First-principles data

According to WC, Zr4WC5 in R-3m, No. 166 has a DOS within ~0.4 eV of EF of 0.248 states/eV per atom.
According to PBE+D3(BJ), a (110) slab of orthorhombic tridymite (SiO2) in C2221, No. 20 (4.4 Å film) (remark: doubtful: it includes the strain energy of another functional's geometry) has a surface energy of 0.63 J/m^2. Experimentally, SiO2 (phase not stated) has a mean surface energy of 0.3 J/m².
At the GGA-PBEsol level, LaTe2 in Pma2 shows a V/N of 30.8 Å^3/atom. When LaTe2 (P4/nmm) is measured, the volume is 31.74 Å³/atom (diffraction).
At the GGA-PBE level, the (110) surface of WGeSi in I4mm (4.6 Å film) (remark: doubtful: it includes the strain energy of another functional's geometry) shows a surface energy of 1.90 J/m^2.
According to GGA-PBE, PbCdSeTe in R3m, No. 160 (under -0.5% of biaxial strain in the (0001) plane) has a theoretical E_LUMO − E_HOMO of 0.129 eV.
At the GGA-PBE level, a (11-20) slab of 15R-ZnS (7.7 Å film) shows an ionisation energy of 6.17 eV. Measurements on ZnS (phase not stated) find an ionisation energy of 7.5 eV.
At the GGA-PBEsol level, Cd5S3SeTe in R3m, No. 160 shows a theoretical E_LUMO − E_HOMO of 0.000 eV.
At the GGA-PBEsol level, Zn2Sn2AsP3 in C2, No. 5 shows a hole effective mass (harmonic mean over directions) of 0.143 m_e, a maximum phonon frequency at Γ (simulation cell) of 339.4 cm^-1 and a ZnSnAs2–ZnSnP2 mixing energy (I-42d endmembers as reference) of 2.387 meV atom⁻¹.
At the SevenNet-0 (machine-learned potential) level, a (0001) slab of corundum-type Ga2O3 (6.7 Å film) shows a surface energy of 0.75 J/m^2.
At the WC level, the (11-20) surface of MgCdSSe in R3m (6.2 Å film) shows an ionisation energy of 5.99 eV.
At the optB88-vdW level, neutral aluminum on the gallium site (site 2 of 2) in AlGaN2 in P3m1, No. 156 (32-atom cell, from the pure elements) (remark: doubtful: it includes the strain energy of another functional's geometry) shows an E_f of -2.23 eV.
According to r²SCAN+D3(BJ), the (010) surface of orthorhombic CaCl2 in Pnnm (13.0 Å film) has an ionisation energy of 8.14 eV.